Simulation summary

We ran DFT-r2SCAN on Mn3Pd5Sn2 in R-3m (remark: 86% if the elements aren't told apart) and found that its relative area of the most exposed facet family in the Wulff construction is 44 %.

We ran r²SCAN+rVV10 on Ruddlesden-Popper Ca3Ti2O7(100) surface and found that its surface energy is 1.08 J m-2.

When Cl_i in Ba5Sc6O14 in Cmc2_1, orthorhombic is calculated with r²SCAN, against HSE06's band edges, the acceptor CTL w.r.t. VBM is 1.27 eV and the energy separation between the deepest defect level and the nearest band edge is 1.27 eV.

When AgTa2Te4(10-1) surface in Pm, monoclinic is calculated with the study of adsorption in HSE06 (starting from r²SCAN+rVV10's structures) (remark: on one of two sides that nearly tie), the energy of adsorption of CO from the Heyd–Scuseria–Ernzerhof (HSE06) functional is -1.17 eV.

When MgCd4S5 in I-4 is calculated with DFT-r2SCAN, the bulk elastic modulus is 60 GPa.

We ran DFT-r2SCAN on Mg4Cd2N in I4_1/amd, tetragonal and found that its shear elastic modulus is 38 GPa and its E-modulus is 96 GPa.

We ran r²SCAN+rVV10 on In2GeTe(110) surface in I-42d, tetragonal and found that its χ (semilocal DFT) is 4.57 eV and its semi-local DFT ionization potential (IP) is 4.81 eV.

When YIrGe2(001) surface in Immm, orthorhombic is calculated with DFT-r2SCAN, the surface energy is 1.32 J m-2.

We ran DD-RSH-CAM, as a correction to r²SCAN+rVV10 on the (110) surface of HgCd3Se4 in P-43m and found that its IP (DD-RSH-CAM) is 6.33 eV and its DD-RSH-CAM electron affinity is 4.83 eV.

When Nd3ZnN(100) surface in Pm-3m, cubic is calculated with DFT-r2SCAN, the r2SCAN energy change on adsorption of H2 without dissociation is -0.23 eV.

Experiment gives TlGaTe2 (I4/mcm) a volume of 30.48 Å³/atom (diffraction). When thallium gallium telluride (TlGaTe2) in I4/mcm, tetragonal is calculated with DFT-r2SCAN, the average volume per atom is 31.8 Å3/atom.

We ran r²SCAN+rVV10 on ilmenite-type TiSnO3 in R-3, rhombohedral and found that its average volume per atom is 15.2 Å3/atom.